r2SCAN predicts that rhombohedral InLa3Ba3O9 (R3) has a cell volume per atom of 19 A^3/atom. r²SCAN+D3(BJ)-ATM predicts that hexagonal RuY (P63/mmc) has a cell volume per atom of 23 A^3/atom. Experimentally, AlTi4N3 (P63/mmc) has a volume of 11.33 Å³/atom (diffraction). LDA+U gives hexagonal AlTi4N3 (P63/mmc) a cell volume per atom of 11 A^3/atom. HSE06 gives orthorhombic Au6LuY (Pmm2) (-0.75% uniaxial deformation along [001]) a cell volume per atom of 20 A^3/atom. In the lab, Pu (P21/m) shows a volume of 20.03 Å³/atom (diffraction). PBEsol predicts that cubic Pu (plutonium) (Fm-3m) (remark: not the ground state) has a cell volume per atom of 21 A^3/atom. PBEsol gives orthorhombic TiCu2Se2Te (Imm2) a cell volume per atom of 23 A^3/atom. PET-MAD-S 1.6 (machine-learned potential) gives monoclinic HgZn2S2Te (Cm) a cell volume per atom of 24 A^3/atom. Experimentally, SrRuO3 (Pnma) has a volume of 12.08 Å³/atom (diffraction). PBEsol predicts that hexagonal SrRuO3 (SRO) (P63/mmc) has a cell volume per atom of 12 A^3/atom.